DFT results

Cd4Zn2Se2Te3S [P1], +1% biaxial strain in the (100) plane by DD-r2SCANH => calculated energy band gap 1.82 eV
Al1 Ga1 Nb1 Ti1 [Pmmm, No. 47] by optB86b-vdW => atomic volume 16.0 Å³ per atom
AlB2-type MgB2 [P6/mmm, No. 191] by vdW-DF3-opt2 => atomic volume 9.6 Å³ per atom; vs lab value: volume 9.68 Å³/atom (diffraction)
LuSbO4 [I41/a] by HISS (remark: doubtful: the cell is unstable against strain in DFT) => G_H 50.69 GPa, E_VRH 137.6 GPa, c11 308.7 GPa, c12 137.0 GPa, c13 81.78 GPa, c33 248.3 GPa
Ga1 H12 N1 Sn3 [R3m, No. 160] by HSE06+D3 (remark: doubtful: two programs disagree under rVV10) => wavenumber of the lowest-lying optical phonon at the Brillouin zone centre (negative if imaginary) -77.57 cm-1
Br4 C2 S2 [P21/c, No. 14] by G0W0+BSE => electron–hole binding energy of the lowest direct excitonic state 1.250 eV, refractive index at 589 nm including excitonic effects 2.132
As1 Mo1 P1 [Cmc21, No. 36], (001) biaxial strain, ε = -0.75% by r²SCAN => atomic volume 15.7 Å³ per atom
Ag1 Mn1 O2 [C2/m, No. 12], (100) biaxial strain, ε = +1% by HSE06 (remark: not the ground state) => calculated energy band gap 1.84 eV; vs lab value: unstrained Ag1 Mn1 O2 (C2/m): band gap 1.43 eV (powder, indirect optical transition)
ordered AlAs0.5Sb0.5 [Pmn21, No. 31] by r²SCAN => E_form -0.43 eV per atom
Heusler TiCo2Ga, (001) biaxial strain, ε = +4.5% by SevenNet-l3i5 (machine-learned potential) => total energy per atom referenced to zero strain 15.29 meV/atom, average in-plane stress (σ_xx + σ_yy)/2 (tensile > 0) 5.463 GPa
Pd4 V3 [P6/mmm, No. 191] by PBEsol => D(E) averaged from about 0.2 eV below to about 0.2 eV above E_F 0.830 states/eV per atom
SrOs2O6 [P-31m], +1% biaxial strain in the (0001) plane by HSE06 => atomic volume 14.0 Å³ per atom
ordered PbCdS0.5Se1.5 [Pm, No. 6] by GLLB-SC => hole eff. mass (directional harmonic avg.) 0.526 m_0
As1 Be1 Li1 [P63mc, No. 186] by PBEsol => atomic volume 13.2 Å³ per atom; vs lab value: As1 Be1 Li1 (P4/nmm): volume 14.57 Å³/atom (diffraction)
ordered P2Se0.5S0.5 [P-1, No. 2] by r2SCAN+D3(BJ) (remark: doubtful) => electron effective mass 0.25 m_0
ordered CdS0.2Te0.8 [Imm2, No. 44] by r²SCAN => Γ-point frequency of the computational cell's topmost phonon branch 258.4 cm-1
MgZnS2 [R-3m] by r²SCAN => calculated minimum vertical band gap 2.804 eV
Cd3 Pb1 Se1 Te3 [R3m, No. 160] by PBEsol => electron effective mass 0.20 m_0
Ge1 Mg1 Se2 [P-3m1, No. 164] by r²SCAN => E_form -0.73 eV per atom
As1 Hf2 Zr2 [P-3m1, No. 164] by PBEsol => atomic volume 21.4 Å³ per atom
beta-ZnMoO4, under uniaxial strain of +3% in the [001] direction by HSE06 => calculated energy band gap 3.72 eV; vs lab value: unstrained ZnMoO4 (wolframite, P2/c): band gap 3.22 eV
stannite Cu2ZnSiTe4 [I-42m], at 1.5 GPa by HSE06 => cell length a 5.946 Å, unit-cell edge length c 11.86 Å, density 5.788 g/cm3, average nearest-neighbor distance 2.550 Å, shortest Si–neighbor distance in the first coordination shell 2.527 Å, d_max from Si to its first coordination shell 2.527 Å; vs lab value: Cu2ZnSiTe4 (stannite, I-42m) at ambient pressure: density 5.77 g/cm³ (300 K, X-ray); Cu2ZnSiTe4 (tetragonal, I-42m) at ambient pressure: a = 5.972 Å
Mo1 Se2 Ta1 Te2 [P3m1, No. 156], (0001) biaxial strain, ε = -0.8% by rVV10 (remark: without LO-TO splitting) => top zone-centre optical mode 294 cm-1
Rh3 Ti5 [Im-3m, No. 229] by PET-OMAD-S (machine-learned potential) => G_H 48.65 GPa, E_VRH 133.0 GPa, c11 220.9 GPa, c12 139.4 GPa, c44 54.77 GPa, ν_H 0.367
Au5 Pt1 [Cmmm, No. 65], (100) biaxial strain, ε = -1.2% by r²SCAN => atomic volume 17.0 Å³ per atom
In1 N3 Sc1 Y1 [P3m1, No. 156], under biaxial strain of -3% in the (0001) plane, other dimensions fixed by PBEsol => calculated energy band gap 0.88 eV
Cu6 S4 Se4 Sn1 W1 [Imm2, No. 44] by r²SCAN => E_form -0.44 eV per atom
Au2 Cd1 Cu1 Sc2 [I4/mmm, No. 139] by HSE06 => D(E) averaged from about 0.4 eV below to about 0.4 eV above E_F 0.208 states/eV per atom
Ca2 In1 O6 Sb1 [C2/m, No. 12] by HSE06 => calculated minimum vertical band gap 4.065 eV; vs lab value: Ca2 In1 O6 Sb1 (P21/c): band gap 4.5 eV (powder, diffuse reflectance)
Au3 Cd2 Si1 [R-3m, No. 166], at the lattice parameters of Cd2Ni3Si by PBEsol => D(E) averaged from about 0.2 eV below to about 0.2 eV above E_F 0.173 states/eV per atom
Ag3Au3Zn4 [C2/m] by LDA (remark: doubtful: it includes the strain energy of another functional's geometry) => E_form -0.15 eV per atom
Ag1 Sr2 Te4 Y1 [P2/m, No. 10] by HSE06 (remark: doubtful: it includes the strain energy of another functional's geometry) => E_form -1.47 eV per atom